Computed values

| crystal | space group | case | theory | result | expt. |
|---|---|---|---|---|---|
| CdZnSe2 | R3m | -1% biaxial strain in the (0001) plane | DD-RSH-CAM | theoretical smallest direct gap 1.929 eV | unstrained CdZnSe2 (alloy, F-43m): band gap = 2.1 eV (experimental value quoted from Adachi's 2009 compilation) |
| SrLiSb | #187 | - | GW (G0W0@PBE) | theoretical smallest direct gap 1.582 eV | - |
| YLiS2 | #141 | - | B1WC | theoretical smallest direct gap 2.913 eV | - |
| Mg2AgGaTe4 | I-42m | +1.5% uniaxial strain along [001] | HISS | theoretical smallest direct gap 2.581 eV; energy relative to the unstrained cell 0.623 meV/atom; uniaxial stress, positive in tension 0.427 GPa | - |
| ordered CdS0.75Se0.25 | #139 | -1% [100] uniaxial strain | HSE06 | theoretical smallest direct gap 1.762 eV; energy relative to the unstrained cell 0.669 meV/atom; uniaxial stress, positive in tension -1.036 GPa | - |
| Ca4PI5 | #12 | - | HSE06 | theoretical smallest direct gap 3.059 eV; hole mass (harmonic mean over directions) 0.854 m_e; shear modulus (Hill average) 11.92 GPa; Young's modulus (Hill average) 29.25 GPa; Poisson's ratio (Hill average) 0.226; longitudinal speed of sound in a polycrystal 2.997 km/s | - |
| SrGa2P2 | P63/mmc | on the lattice of SrAl2P2 | MS2 | theoretical smallest direct gap 0.941 eV | - |
| CdCaO2 | #62 | - | HSE06 | theoretical smallest direct gap 2.136 eV | Cd0.5Ca0.5O (alloy, Fm-3m): optical gap = 2.83 eV |
| Ga4AlAs2P3 | Imm2 | - | evGW0@r2SCAN | theoretical smallest direct gap 2.246 eV | - |
| Y3GaInN5 | Imm2 | - | HSE06 | theoretical smallest direct gap 1.680 eV | - |
| cinnabar (HgS) | - | +2% biaxial strain parallel to (0001) | HSE06+D3(BJ) | theoretical smallest direct gap 2.301 eV; energy relative to the unstrained cell 2.009 meV/atom; mean in-plane stress, positive in tension 0.779 GPa | unstrained HgS (α (cinnabar, hexagonal), P3121): band gap = 2.0 eV |
| SiSSe | #24 | - | HSE06 | theoretical smallest direct gap 3.604 eV | - |
| Cd2SiS4 | #121 | - | LDA | theoretical smallest direct gap 2.459 eV | - |
| Al2CuAgTe4 | #82 | +3% biaxial strain parallel to (100) | evGW0@r2SCAN | theoretical smallest direct gap 1.867 eV | - |
| Al2Se2Te | I41md | at 2 GPa | r²SCAN | theoretical smallest direct gap 2.971 eV | - |
| AlCdAsSe | #160 | - | evGW@r2SCAN | theoretical smallest direct gap 2.363 eV | - |
| Al7P3As2Sb2 | R3m | on the lattice of Ga7P3As2Sb2 | B3LYP | theoretical smallest direct gap 1.748 eV | - |
| ordered CuIn0.5Ga0.5Se2 | #121 | using the Cu2InGaS4 cell parameters | PBEsol+D3(BJ) | theoretical smallest direct gap 0.350 eV | - |
| ordered CsLaS0.5Se1.5 | #156 | +1.5% biaxial strain parallel to (0001) | HSE12 | theoretical smallest direct gap 3.711 eV | - |
| InP | - | - | HSE06 | theoretical smallest direct gap 1.370 eV | band gap = 1.3 eV (300 K) |
| HgF2 | #62 | +2% [100] uniaxial strain | DD-r2SCANH | theoretical smallest direct gap 4.061 eV | - |
| PbN3Cl | #11 | +1.6% [001] uniaxial strain | HISS | theoretical smallest direct gap 4.189 eV | - |
| SnCd2Te2Se2 | #3 | at 6 gigapascals | mBJ | theoretical smallest direct gap 0.664 eV | - |
| hexagonal La2O3 | P-3m1 | +1.2% shear strain between [0001] and [11-20] | DD-PBE0 | theoretical smallest direct gap 5.839 eV | La2O3 (C-form, Ia-3): optical gap = 5.6 eV (film, onset of strong absorption, UV absorption edge) |
| Ca2MgSe3 | P-3m1 | - | HSE06 | theoretical smallest direct gap 3.681 eV | - |
| BaSiN2 | #122 | - | B3PW91 | theoretical smallest direct gap 4.019 eV | BaSiN2 (Cmce): optical gap = 4.1 eV (roughly, at an unstated temperature) |
| TiGeO4 | Cmmm | - | HSE06 | theoretical smallest direct gap 2.878 eV | - |
| Zn5HgS5Se | #156 | - | PBEsol+D3 | theoretical smallest direct gap 0.880 eV | - |
| Ba2MgH6 | P-3m1 | - | HSE06 | theoretical smallest direct gap 3.983 eV | - |
| CsBe4P2As | P4/mmm | - | HSE06 | theoretical smallest direct gap 1.570 eV | - |
| Rb2NaAgTiS4 | C222 | - | HSE06 | theoretical smallest direct gap 2.847 eV | - |
| Zn5CaS4Se2 | #156 | - | r²SCAN | theoretical smallest direct gap 1.950 eV | - |